{"formula": "orthorhombic InGaAlP3(010) surface", "sg": "No. 44", "case": "5.9 Å thin film", "xc": "PBEsol", "mean distance to the nearest neighbour [Å]": 2.389, "distance between the film's outermost nuclei [Å]": 4.501, "shortest distance between two atoms [Å]": 2.340}
{"formula": "L10 FePt", "sg": "No. 123", "xc": "PBE", "magnetic moment [μB/atom]": 1.60, "experiment": "net moment 1.7 μB/atom"}
{"formula": "Si4C3Ge", "sg": "Amm2", "case": "In substituting for Si (next to 4 C), 1 in 16", "xc": "PBEsol", "lattice constant a [Å]": 3.187, "lattice constant b [Å]": 6.730, "lattice constant c [Å]": 9.592, "mean distance from the doped site to its 4 nearest neighbours [Å]": 2.267, "change in volume per atom [%]": 2.766}
{"formula": "cubic MoCoSi(110) surface", "sg": "No. 216", "case": "3.9 Å thin film", "xc": "PBE", "theoretical band gap [eV]": 0.00}
{"formula": "hexagonal Zr6CoAl2", "sg": "No. 189", "xc": "PBEsol", "formation energy [eV/atom]": -0.36}
{"formula": "monoclinic BaPbBiSbS6", "sg": "No. 8", "xc": "vdW-DF-cx", "theoretical band gap [eV]": 0.00}
{"formula": "trigonal ScSnGeSbTe5", "sg": "No. 156", "xc": "rVV10", "volume [Å³/atom]": 31.7}
{"formula": "BiSbTe3", "sg": "Pmc21", "xc": "PBE+D3(BJ)", "lattice constant a [Å]": 4.275, "lattice constant b [Å]": 12.13, "lattice constant c [Å]": 12.53}
{"formula": "CdP2", "sg": "Pna21", "case": "neutral Li interstitial, 24-atom cell, P-rich", "xc": "SCAN", "remark": "doubtful: it includes the strain energy of another functional's geometry", "formation energy [eV]": 0.26}
{"formula": "tetragonal ordered In0.5Al0.5Sb", "sg": "No. 115", "case": "nickel-on-aluminum substitution (NiAl), -2.25% biaxial strain in the (001) plane, 1/8 doping", "xc": "MACE-MPA-0+D3(BJ) (machine-learned potential)", "substitution energy [eV]": 0.43}
{"formula": "monoclinic SnSSe", "sg": "No. 11", "case": "2D slab, number of layers: 1", "xc": "PBE+D3(BJ)", "mean distance to the nearest neighbour [Å]": 2.627, "height between the outermost atoms [Å]": 3.244, "lattice constant a [Å]": 3.742, "lattice constant b [Å]": 6.465}
{"formula": "monoclinic SnPt2S2Se4", "sg": "No. 5", "xc": "PET-MAD-S 1.6+D3(BJ) (machine-learned potential)", "formation energy [eV/atom]": -0.48}